First-principles data

| Compound | Symmetry | Case | Method | Remark | Result | lab value |
|---|---|---|---|---|---|---|
| PdIr2 | #139 | -0.8% biaxial strain in the (001) plane | DFT (PBEsol) | - | softest optical mode frequency at q = 0 (negative if unstable) 126.8 cm⁻¹ | - |
| Al4Bi2O9 | #55 | +2% biaxial strain in the (001) plane, other dimensions held | PET-MAD-S 1.6 (machine-learned potential) | - | ΔE vs. the undeformed cell 7.565 meV/atom; average in-plane stress (tensile positive) 4.848 GPa | - |
| K2Te | Fm-3m | - | r2SCAN meta-GGA | - | melting point 926.4 K | melting point 1193 K (differential thermal analysis) |
| Cu3Ni | #139 | - | DFT-LDA | - | volume 10.6 Å³/atom | - |
| double perovskite barium yttrium niobate | - | +1.8% shear strain between [110] and [001] | PET-OMAD-S (machine-learned potential) | - | softest optical mode frequency at q = 0 (negative if unstable) -93.75 cm⁻¹ | - |
| B1 sodium iodide | - | +1.6% biaxial strain in the (110) plane | DFT-LDA | - | volume 31.1 Å³/atom | unstrained NaI (Fm-3m): volume 33.90 Å³/atom (diffraction) |
| Cd2SSe | P3m1 | +1.5% biaxial strain in the (11-20) plane | DFT (PBEsol) | - | volume 26.8 Å³/atom | - |
| In3PAs2 | #44 | - | DFT (PBE) | - | incompressibility 52 GPa | - |
| CdNd | #221 | -1% biaxial strain in the (110) plane | LAK | - | magnetic moment per atom 1.98 μ_B/atom | - |
| anti-Ruddlesden-Popper Sr4Sb2O | - | - | DFT (PBEsol) | - | incompressibility 45 GPa | - |
| AuNaC2N2 | #148 | -0.5% biaxial strain in the (0001) plane | HSE06@PBE | - | calculated lowest direct bandgap 1.994 eV | - |
| ordered NaTa0.5Nb0.5O3 | #6 | - | MACE-MPA-0 (machine-learned potential) | doubtful | E_form -2.68 eV atom⁻¹ | - |
| AlTa | #166 | - | DFT (PBE) | - | DOS within ~0.2 eV of E_F 0.641 states/eV per atom; arithmetic mean of the Voigt and Reuss shear moduli 38.44 GPa; E_VRH 106.3 GPa; elastic modulus C11 255.6 GPa; elastic modulus C12 133.3 GPa; elastic modulus C13 67.96 GPa | - |
| PtNi2Co | #10 | - | EAM (force field) | - | arithmetic mean of the Voigt and Reuss shear moduli 65.47 GPa; E_VRH 177.2 GPa; VRH Poisson's ratio 0.353; polycrystalline P-wave velocity 4.662 km/s; v_t (polycrystal) 2.221 km/s; Debye temperature from elastic constants 328.4 K | - |
| ordered ZrPCl0.5Br0.5 | - | two-dimensional structure | DFT (PBE) | doubtful: the gap is so narrow that the bands may be crossed or inverted | calculated electronic band gap 0.07 eV | - |
| hafnium diboride | #191 | on the lattice of AlB2 | DFT (PBEsol) | - | softest optical mode frequency at q = 0 (negative if unstable) 546.2 cm⁻¹ | - |